Co2Ir2C [P4/mmm] by r2SCAN meta-GGA → net magnetic moment μ 1.0 μB per atom
CoFe [Pm-3m] by GGA-PBEsol → net magnetic moment μ 2.2 μB per atom [expt.: saturation moment per atom 2.5 μB (ordered CsCl type, 298 K, atomically ordered, approximate value)]
Mn2RuGe [Ama2], (100) surface, 4.1 Å film by GGA-PBE → net magnetic moment μ 1.4 μB per atom
CoRu [P4/mmm], (110) surface, 10.8 Å film by DFT-LDA (remark: doubtful) → net magnetic moment μ 0.0 μB per atom
IrCoGeSi, (100) film, thickness: approx. 14 Å, indexing: ordered cell, substitution: Pd for outermost Ge by GGA-PBE → net magnetic moment μ 0.2 μB per atom
TaMn [Cmmm] by PW91 → net magnetic moment μ 0.3 μB per atom
fct FePt (110) surface, 5.7 Å slab by GGA-PBE → net magnetic moment μ 1.7 μB per atom
CoPd [R-3m] by GGA-PBEsol → net magnetic moment μ 1.1 μB per atom [expt.: CoPd (Fm-3m): saturation moment per atom 1.16 μB (extrapolated to 0 K and infinite field, magnetic induction)]
Co2AgCu4 (100) surface [C2/m], 5.3 Å slab by vdW-DF-C09 → net magnetic moment μ 0.5 μB per atom
Cr3Se4 [C2/m] by r2SCAN meta-GGA → net magnetic moment μ 1.4 μB per atom
L12 PtFe3 (111) surface, 8.6 Å slab by GGA-PBE → net magnetic moment μ 2.2 μB per atom
CdCrTe2 (010) surface [R3m], 8.9 Å slab by GGA-PBE → net magnetic moment μ 1.0 μB per atom
ilmenite-type TiCoO3 by PBE+U → net magnetic moment μ 0.6 μB per atom
VO2(B) [C2/m], (100) surface plane, 17.2 Å slab by GGA-PBE → net magnetic moment μ 0.3 μB per atom
Fe2Ni3 (100) surface [C2/m], 7.1 Å slab by r2SCAN meta-GGA → net magnetic moment μ 1.6 μB per atom
SrYTiB2O7 [R3] by GGA-PBEsol → net magnetic moment μ 0.1 μB per atom
Mn2P (10-10) surface [P-62m], 10.4 Å slab by GGA-PBEsol → net magnetic moment μ 1.3 μB per atom
Mn2PAs [Pmc21], (010) surface, 11.8 Å film by AM05 → net magnetic moment μ 0.9 μB per atom
hcp Ni [P63/mmc], (0001) surface, 4.0 Å film by vdW-DF-C09 → net magnetic moment μ 0.7 μB per atom
KFeCl3 (001) surface [Pnma], 14.2 Å slab by GGA-PBEsol → net magnetic moment μ 0.8 μB per atom
IrCo2Pt [I-4m2], (100) surface, 3.7 Å film by GGA-PBE → net magnetic moment μ 1.2 μB per atom
Li2CoTiO4 (010) surface [C2/m], 7.4 Å slab by HSE06 hybrid DFT → net magnetic moment μ 0.4 μB per atom
HfVO4 (100) surface [P2_1], 4.8 Å slab by r2SCAN meta-GGA → net magnetic moment μ 0.2 μB per atom
TiCo [Pm-3m] by GGA-PBE → net magnetic moment μ 0.4 μB per atom
L10 FeNi by SCAN → net magnetic moment μ 1.8 μB per atom [expt.: Fe0.5Ni0.5 (alloy, Fm-3m): saturation moment per atom 1.69 μB (experimental value quoted from Swartzendruber et al.)]
VCr2O6 (001) surface [P4_2/mnm], 8.6 Å slab by RPBE → net magnetic moment μ 0.6 μB per atom
PdNi2 [C2/c] by vdW-DF → net magnetic moment μ 0.6 μB per atom
RuCo2, (100) film, t_film ≈ 9 Å, surface ∥ parent {10-12}_hex, Ir replacing the outermost Co by GGA-PBEsol (remark: doubtful) → net magnetic moment μ 0.7 μB per atom
Fe, (111) film, ~12 Å thick, outermost Fe replaced by Mn by GGA-PBEsol (remark: doubtful) → net magnetic moment μ 2.1 μB per atom
Ni2Cu [I4/mmm] by GGA-PBE → net magnetic moment μ 0.3 μB per atom
VMoCo4 [C2/m] by GGA-PBE (remark: doubtful) → net magnetic moment μ 0.5 μB per atom
RhCo (010) surface [Amm2], 7.4 Å slab by GGA-PBE → net magnetic moment μ 1.2 μB per atom